Simulation summary

At the r2SCAN meta-GGA level, ScAlN2 (space group C2/m) (-3% biaxial strain in the (100) plane) shows a volume of 9.5 Å³ per atom.
According to r²SCAN+rVV10, Ta2AlScO8 (space group P2/m) has a volume of 11.0 Å³ per atom.
At the Stillinger-Weber (force field) level, Zn3Cd2S2Se3 (space group Imm2) (-2.25% uniaxial strain along [010]) shows a volume of 23.2 Å³ per atom.
According to MACE-MPA-0 (machine-learned potential), Au4Pd6EuLa (space group Immm) has a volume of 19.9 Å³ per atom.
According to DFT-LDA, SnAuIn (space group I4/mmm) has a volume of 22.1 Å³ per atom.
In the lab, unstrained Ga2S3 (Cc) shows a volume of 21.34 Å³/atom (294 K, diffraction). According to SCAN+rVV10, monoclinic Ga2S3 (space group Cc) (-1.2% biaxial strain in the (001) plane) (remark: doubtful: the cell isn't fully relaxed) has a volume of 21.0 Å³ per atom.
According to r2SCAN meta-GGA, Zr2P2O (space group C2/m) has a volume of 18.9 Å³ per atom.
At the vdW-DF2 level, YLaSbN2 (space group I4mm) shows a volume of 23.8 Å³ per atom.
At the rigid-ion Morse (force field) level, Ba4Ge3O10 (space group I4/mmm) (+0.75% uniaxial strain along [110]) shows a volume of 13.1 Å³ per atom.
According to DFT (PBEsol), ZnMg5O6 (space group P-6m2) (-1% biaxial strain in the (11-20) plane) has a volume of 11.0 Å³ per atom.
According to DFT (PBEsol), HfBaP2 (space group R-3m) has a volume of 23.5 Å³ per atom.
According to PET-OMat-S (machine-learned potential), CsF2 (space group I4/mmm) (remark: doubtful: it relaxed to a cell whose proportions differ from the given one's by over 8%) has a volume of 24.5 Å³ per atom.